Computed values

Q: What does PBEsol give for O6 Sn1 Sr2 Ti1 (#225)?
A: The average volume per atom is 13 A^3/atom.

Task: estimate the PBE result for Ge1 Nb1 Ta1 (#156) (remark: doubtful).
Answer: intraband plasma energy for polarisation parallel to the c axis 4.467 eV, ρ0λ averaged over transport directions 15.10 10⁻¹⁶ Ω m², product of resistivity and electron mean free path in the ab plane 14.73 10⁻¹⁶ Ω m² and (ρλ)_c 15.92 10⁻¹⁶ Ω m²

Q: What does mBJ give for monoclinic lithium carbonate (ε_biax = +2.4% in the (001) plane)?
A: The calculated Eg (direct) is 7.599 eV.
In the lab, unstrained Li2CO3 (C2/c) shows an optical gap of 7.5 eV (roughly, between 7.1 and 7.6 eV by the onset's assumed shape, at 295 K, by reflection electron energy loss spectroscopy).

Q: What does PBEsol give for B1 sodium fluoride?
A: The average volume per atom is 12 A^3/atom.
When NaF (Fm-3m) is measured, the volume is 12.49 Å³/atom (341 K, diffraction).

Task: estimate the EAM (force field) result for A15 Zr3Au.
Answer: average volume per atom 23 A^3/atom
Experiment gives it a volume of 20.64 Å³/atom (diffraction).

Task: estimate the PBE result for Fe2 Ni1 Pt1 (#10).
Answer: magnetic moment per atom 1.6 μB per atom

Task: estimate the PBEsol result for ordered Ge0.25Si0.75C (#156) (at the lattice parameters of PbSi3C4).
Answer: Hill shear modulus 150.3 GPa, VRH Young's modulus 324.6 GPa, C11 354.2 GPa, C12 39.89 GPa and C13 3.64 GPa

Q: What does HSE06@PBE give for ordered MgS0.25Se0.25Te0.5 (#6) (under an applied pressure of 1.5 GPa)?
A: The calculated band gap Eg is 2.7 eV.

Q: What does PBEsol give for Cu2NiPbS4 (I-4) (+1.6% uniaxial strain along [001], other dimensions held)?
A: The nearest-neighbor distance averaged over all atoms is 2.261 Å, the minimum distance from S to its nearest neighbors is 2.179 Å and the maximum first-shell S–neighbour separation r_max is 2.277 Å.

Task: estimate the PBEsol result for ordered Sn0.5GeSi1.5N4 (#6) (under an applied pressure of 10 GPa) (remark: without LO-TO splitting).
Answer: highest optical phonon frequency at Γ 1026 cm⁻¹

Task: estimate the r2SCAN result for Ba2 O6 Sn1 Zr1 (#123).
Answer: electron effective mass 0.32 m_e

Q: What does SevenNet-0 (machine-learned potential) give for Al2 La1 O6 Sc1 (#164)?
A: The enthalpy of formation is -3.1 eV/atom.

Q: What does PET-OMAD-S (machine-learned potential) give for Mo1 N4 W2 Zr1 (#156) (under uniaxial strain of +3% in the [11-20] direction)?
A: The strain energy is 11.06 meV/atom and the uniaxial tensile stress (negative in compression) is 10.82 GPa.

Q: What does PBE give for a sheet of WMoSe3Te?
A: The lattice parameter a is 3.373 Å, the lattice constant b is 5.838 Å, the nearest-neighbor distance averaged over all atoms is 2.574 Å, the height difference Δz between the highest and lowest atoms is 3.557 Å, the minimum distance from Te to its nearest neighbors is 2.716 Å and the maximum first-shell Te–neighbour separation r_max is 2.727 Å.

Task: estimate the PBEsol result for Pd1 Pt1 (#227) (remark: doubtful: it includes the strain energy of another functional's geometry).
Answer: ΔE vs. R-3m order 1.047 meV/atom

Q: What does WC give for ZrMoN2 (R-3m) (-1.5% biaxial strain in the (0001) plane)?
A: The average DOS within approximately ±0.2 eV of the Fermi level is 0.507 states/eV per atom.

Task: estimate the HSE06 result for ZrCrN2 (P-6m2).
Answer: magnetic moment per atom 0.5 μB per atom

Q: What does PET-OMat-S (machine-learned potential) give for rock-salt tungsten mononitride?
A: The energy relative to the WC-type phase is 418.4 meV/atom.

Q: What does PBEsol give for ordered Sn0.5Si0.5C (#115) (ε_biax = +1.5% in the (110) plane) (remark: without LO-TO splitting)?
A: The highest optical phonon frequency at Γ is 693 cm⁻¹.

Q: What does MACE-MPA-0 (machine-learned potential) give for As4 Cd1 Mg4 Pd1 (#6) (remark: without LO-TO splitting)?
A: The highest optical phonon frequency at Γ is 258 cm⁻¹.

Q: What does r2SCAN give for ordered W0.75Mo0.25O3 (#8) (+2.4% uniaxial deformation along [100], cell otherwise fixed)?
A: The uniaxial tensile stress (negative in compression) is 5.405 GPa.

Task: estimate the MACE-MPA-0 (machine-learned potential) result for HfSi2C2Sn (P3m1).
Answer: lowest zone-centre optic mode frequency (negative when imaginary) -70.46 cm⁻¹

Task: estimate the SevenNet-0 (machine-learned potential) result for Ba2 Nb1 O6 Ti1 (#123) (under uniaxial strain of -1% in the [100] direction).
Answer: strain energy 0.946 meV/atom and uniaxial tensile stress (negative in compression) -2.213 GPa

Task: estimate the r2SCAN result for O4 V1 W1 (#65) (magnetic ordering: ferromagnetic).
Answer: magnetic moment per atom 0.4 μB per atom

Q: What does PBEsol give for Li1 Mg1 Pt6 (#123)?
A: The enthalpy of formation is -0.5 eV/atom.

Task: estimate the SevenNet-0 (machine-learned potential) result for ZrSn3C4 (P-43m) (+1% uniaxial strain along [001]).
Answer: strain energy 0.587 meV/atom and uniaxial tensile stress (negative in compression) 1.150 GPa

Task: estimate the LDA result for ordered W0.5Mo0.5Se0.75Te1.25 (#156) (ε_biax = -0.8% in the (0001) plane).
Answer: calculated Eg (direct) 0.349 eV

Task: estimate the PBEsol result for a two-dimensional crystal of Pb1 Sc2 Te4.
Answer: lowest zone-centre optic mode frequency (negative when imaginary) 36.75 cm⁻¹

Q: What does PBEsol give for Co5 Ge3 Ni3 Si1 (#156) (under an applied pressure of 4 GPa)?
A: The relative change in volume ΔV/V0 is -1.767 %.

Task: estimate the PET-MAD-S 1.6+D3(BJ) (machine-learned potential) result for ordered MoSSe0.5Te0.5 (#156) (under uniaxial strain of +1% in the [11-20] direction).
Answer: average volume per atom 20 A^3/atom

Task: estimate the PET-MAD-S 1.6 (machine-learned potential) result for Cu1 Pb2 Zr1 (#129).
Answer: average volume per atom 22 A^3/atom

Q: What does PBE give for Co3 Rh3 Ta1 W1 (#115)?
A: The average volume per atom is 13 A^3/atom.